Task: estimate the OFR2 result for ZrNH [P4222].
Answer: volume 11.0 Å³ per atom

Q: What does DFT-HSE06 give for Hg3SnPb2As3Sb3 [Cm]?
A: The volume is 32.6 Å³ per atom.

Task: estimate the DFT-r2SCAN result for B4NPAs2 [P-4m2].
Answer: volume 11.1 Å³ per atom

Task: estimate the DFT-PBEsol result for MgIn2HfN4 [P2/m].
Answer: volume 11.8 Å³ per atom

Task: estimate the DFT-r2SCAN result for In2GaPAs2 [I-4m2].
Answer: volume 25.6 Å³ per atom

Q: What does rMS-RPBEl give for Cu6GeO8 [Fm-3m] (at 6 GPa)?
A: The volume is 12.2 Å³ per atom.

Task: estimate the DFT-PBEsol result for NbMoTi2O8 [C222] (-3% equibiaxial strain in (001)).
Answer: volume 11.7 Å³ per atom

Task: estimate the PET-OMat-S+D3(BJ) (machine-learned potential) result for tetraindium tritelluride (In4Te3) [Pnnm] (-1.5% equibiaxial strain in (100)).
Answer: volume 30.9 Å³ per atom
Measurements on unstrained In4Te3 (Pnnm) find a volume of 31.62 Å³/atom (diffraction).

Task: estimate the r²SCAN-L result for TiCuB [R3m].
Answer: volume 11.6 Å³ per atom

Q: What does PET-OMat-S (machine-learned potential) give for Nb3InO9 [P6mm]?
A: The volume is 15.4 Å³ per atom.

Q: What does DFT-PBEsol give for Gd2CN2O2 [P-3m1] (+0.8% equibiaxial strain in (0001))?
A: The volume is 14.4 Å³ per atom.

Q: What does DFT-r2SCAN give for CsGaCl3 [Fm-3m]?
A: The volume is 29.0 Å³ per atom.